First-principles data

GLLB-SC predicts that demicheleite-(I) (BiSI) has a theoretical bandgap of 3.21 eV. Experiment gives it a band gap of 1.5 eV (powder, room-temperature diffuse reflectance). BKS (force field) predicts that the (0 0 1) face of low cristobalite (SiO2) (5.3 Å slab) has a surface energy γ of 3.13 J/m^2. In experiments on SiO2 (amorphous), the mean surface energy is 0.27 J/m² (surface enthalpy). r2SCAN predicts that a slab model of the (11-20) surface of Ga1 Li1 Te2 (approximately 11 Å thick, indexed in the ordered unit cell, with Se on the outermost Te sites) has an IP of 5.42 eV. LDA predicts that the neutral Sn_Si defect (next to 1 Ge, 2 Si and 1 Sn) in tetragonal ordered Sn0.125Ge0.125Si0.75 (P-42m, #111) (32-atom supercell, elemental reference states) (remark: doubtful: it includes the strain energy of another functional's geometry) has a formation energy of 0.04 eV.